Formula, Space group, Case, Method, Cell volume per atom [Å3/atom], measured
triclinic C6H5FN2, No. 2, at a pressure of 6 GPa, r2SCAN+D4, 8.0, -
Al3BN4, R3m, -, DFT-PBEsol, 9.4, -
wurtz-stannite MgCu2SiSe4, -, -1% axial strain in the [010] direction, CHGNet 0.3.0 (machine-learned potential), 22.5, "unstrained MgCu2SiSe4 (Pmn21): volume = 21.98 Å³/atom (293 K, diffraction)"
NbW3Se7Te, P3m1, -, r2SCAN+D3(BJ), 21.4, -
In5GaP4Sb2, Pmm2, +0.8% biaxial strain in the (010) plane, DFT-PBEsol, 27.5, -
trigonal Cs3RbK2BiAs, No. 156, -, DFT-HSE06, 48.6, -
orthorhombic HfTa2C, No. 65, -, DFT-r2SCAN, 16.0, -
monoclinic CuCdGaS3, No. 8, "P1 ordered phase, 57% dissimilar pairs", DFT-PBEsol, 20.2, -
trigonal CGe13Si2, No. 156, -, DFT-PBEsol, 21.2, -
cubic AuSbAs, No. 198, -, WC, 22.9, -
monoclinic LiMn3Zn2O8, No. 15, -, PBE+U, 10.5, -
rutile NbO2, -, -, r2SCAN+SOC, 11.8, NbO2 (I41/a): volume = 11.69 Å³/atom (diffraction)
orthorhombic C3H20N4S10, No. 42, -, rVV10, 13.7, -
tetragonal MgIr2CoC, No. 123, -, DFT-r2SCAN, 12.7, -
orthorhombic TaRuP, No. 62, -, DFT-PBEsol, 13.8, -
monoclinic Ti2Ni2SiGe, No. 11, at a pressure of 8 GPa, DFT-PBEsol, 12.6, -